Computed values

theta-TaN (P-6m2), at 300 K; r2SCAN (remark: metallic, and in good metals electrons carry most of the heat; the lattice part leaves out scattering by electrons, so may be too high); lattice thermal conductivity (a) 1100 W/(m K); lattice thermal conductivity (b) 1100 W/(m K); lattice thermal conductivity (c) 840 W/(m K); vs expt.: thermal conductivity 928 W/(m K) (along c, the total, of which electrons carry little, at room temperature, by time-domain thermoreflectance, on a single crystal)
β-osmium tetraphosphide, temp. 300 K; r2SCAN; lattice thermal conductivity 27 W/(m K); isotopically pure lattice thermal conductivity 27 W/(m K); lattice thermal conductivity in 100 nm grains 9.9 W/(m K); lattice thermal diffusivity 13 mm²/s; isochoric heat capacity 2.13 MJ/(m³ K); heat capacity weighted anharmonic linewidth percent of frequency 0.35
NbV2Al (Fm-3m), at 300 K; r2SCAN; lattice thermal conductivity 62 W/(m K); isotopically pure lattice thermal conductivity 62 W/(m K); lattice thermal conductivity in 100 nm grains 35 W/(m K); lattice thermal diffusivity 26 mm²/s; isochoric heat capacity 2.40 MJ/(m³ K); heat capacity weighted anharmonic linewidth percent of frequency 0.25
AlAgGeTe4 (I-4), temp. 300 K; r²SCAN+rVV10; lattice thermal conductivity (a) 2.5 W/(m K); lattice thermal conductivity (b) 2.5 W/(m K); lattice thermal conductivity (c) 2.5 W/(m K)
Zn3CoAl8O16 (P-4m2), at 300 K; r²SCAN+U; lattice thermal conductivity (a) 27 W/(m K); lattice thermal conductivity (b) 27 W/(m K); lattice thermal conductivity (c) 28 W/(m K)
CrMgYS4 (Imma), temp. 600 K; r2SCAN; lattice thermal conductivity (a) 4.3 W/(m K); lattice thermal conductivity (b) 4.3 W/(m K); lattice thermal conductivity (c) 3.7 W/(m K)
Cr5ZnS8 (I-4m2), temp. 300 K; r2SCAN; lattice thermal conductivity 12 W/(m K); isotopically pure lattice thermal conductivity 12 W/(m K); lattice thermal conductivity in 100 nm grains 5.6 W/(m K); lattice thermal diffusivity 6.0 mm²/s; isochoric heat capacity 2.03 MJ/(m³ K); heat capacity weighted anharmonic linewidth percent of frequency 0.70
BiPdSbO6 (P-31c), at 600 K; r2SCAN; lattice thermal conductivity (a) 4.0 W/(m K); lattice thermal conductivity (b) 4.0 W/(m K); lattice thermal conductivity (c) 2.9 W/(m K)
Ho3ScO6 (R-3), at 600 K; r2SCAN; lattice thermal conductivity 5.8 W/(m K); isotopically pure lattice thermal conductivity 5.8 W/(m K); lattice thermal conductivity in 100 nm grains 3.6 W/(m K); lattice thermal diffusivity 2.0 mm²/s; isochoric heat capacity 2.81 MJ/(m³ K); heat capacity weighted anharmonic linewidth percent of frequency 3.3
NbNd3O7 (Pnma), temp. 600 K; r2SCAN; lattice thermal conductivity (a) 1.9 W/(m K); lattice thermal conductivity (b) 1.7 W/(m K); lattice thermal conductivity (c) 1.4 W/(m K)
TaHfO3N (P2_1), temp. 600 K; r2SCAN; lattice thermal conductivity 6.2 W/(m K); isotopically pure lattice thermal conductivity 6.2 W/(m K); lattice thermal conductivity in 100 nm grains 4.7 W/(m K); lattice thermal diffusivity 1.8 mm²/s; isochoric heat capacity 3.39 MJ/(m³ K); heat capacity weighted anharmonic linewidth percent of frequency 2.8
Al2Zn3S6 (R3), temp. 300 K; r2SCAN; lattice thermal conductivity (a) 12 W/(m K); lattice thermal conductivity (b) 12 W/(m K); lattice thermal conductivity (c) 11 W/(m K)